How well do first-principles methods describe ZnSnAs2 (I-42d)?

### Lattice thermal conductivity at 300 K
| source | value | notes |
|---|---|---|
| measured | 15 W/(m K) | thermal conductivity, chalcopyrite, 300 K |
| measured | 7.4 W/(m K) | thermal conductivity, 298 K |
| measured | 5.6 W/(m K) | thermal conductivity, polycrystal, 300 K, flash thermal diffusivity |
| Boltzmann equation in PET-MAD, on a structure that the potential relaxed and DFT didn't, by the Boltzmann equation in a learned potential | 18.13 W/(m K) | calculated |